According to HISS, MnAl6Si2 (P-62m, hexagonal) (remark: without LO-TO splitting) has a highest optical phonon frequency at Γ of 371 cm-1. At the DFT-HSE06 level, NbCoSi (R-3m, rhombohedral) shows a bulk modulus K of 194 GPa. At the WC level, MnSi (P213) (on the lattice of WSi) shows an electronic DOS in a window of about ±0.2 eV centered on the Fermi energy of 0.462 states/eV per atom, a spin polarization near the Fermi level of -38.11 % and a maximum site-projected spin moment of 2.198 Bohr magnetons. Experiment gives unstrained MnSi (cubic B20, P213) an ordered moment of 0.4 μB (for Mn, 0 K). At the DFT (LDA) level, Y2ScAlO6 (R-3) (-0.8% uniaxial strain along [0001]) shows a calculated band gap of 4.25 eV. At the DFT-r2SCAN level, Pt6GeSi2 (Fmmm, orthorhombic) shows an a-axis lattice constant of 5.599 Å, a lattice parameter b of 6.050 Å, a unit-cell parameter c of 16.85 Å, a density of 15.12 g/cm^3 and a mean nearest-neighbor separation of 2.484 Å. At the HSE06+D3 level, HCl (Pnma, orthorhombic) (at a pressure of 3 GPa) shows an a-axis lattice constant of 4.940 Å, a lattice parameter b of 5.462 Å, a unit-cell parameter c of 4.612 Å, a density of 1.946 g/cm^3, a mean nearest-neighbor separation of 1.300 Å and a shortest Cl nearest-neighbour distance of 1.300 Å. In the lab, HCl (β, Fm-3m) at ambient pressure shows a density of 1.47 g/cm³ (107 K). At the PET-OMAD-S (machine-learned potential) level, AgAlGeSe4 (I-4) shows a lowest optical phonon frequency at Γ (imaginary shown as negative) of 51.52 cm-1. According to AM05, LiAgIn2Se4 (I-4) (+2% biaxial strain in the (100) plane) has a mh* (harmonic average over directions) of 0.327 m_e. According to vdW-DF-cx, Pb2MnMoO6 (I4/m, tetragonal) (remark: doubtful) has a maximum site-projected spin moment of 3.417 Bohr magnetons. At the PBEsol+DMFT level, TiCu2Al (P4/mmm) (P4/mmm order with 33% unlike pairs) shows a maximum dynamically screened moment of a d shell in the paramagnetic state of 0.475 Bohr magnetons, a maximum instantaneous local moment of a d shell of 1.696 Bohr magnetons and a quasiparticle mass renormalization of 1.444. According to SevenNet-0 (machine-learned potential), La5Sn2O12 (C2/m, monoclinic) has a lowest optical phonon frequency at Γ (imaginary shown as negative) of 76.63 cm-1. According to WC, Mn2RhSe4 (C2/m, monoclinic) (up-up-down magnetic order) has a maximum site-projected spin moment of 2.794 Bohr magnetons and an E − E(FM start) of 13.31 meV per Mn atom. At the CHGNet 0.3.0 (machine-learned potential) level, HfPdSb (P-62m, hexagonal) (under biaxial strain of +0.5% in the (0001) plane) shows a volume per atom of 19.5 Å3/atom. According to DFT-r2SCAN, HfNiSi2 (Cmcm) has a bulk modulus K of 175 GPa. According to DFT-PBEsol, L12 Pt3In (Pm-3m) (-0.8% uniaxial strain along [110]) has an electronic DOS in a window of about ±0.2 eV centered on the Fermi energy of 0.743 states/eV per atom, a ⟨vF⟩ of 3.984 10⁵ m/s, an E_strain of 0.726 meV atom⁻¹ and an applied uniaxial stress (σ > 0 for tension) of -1.873 GPa. According to DFT-r2SCAN, Ag6In2SnSb (P-6m2) has an electronic DOS in a window of about ±0.2 eV centered on the Fermi energy of 0.360 states/eV per atom.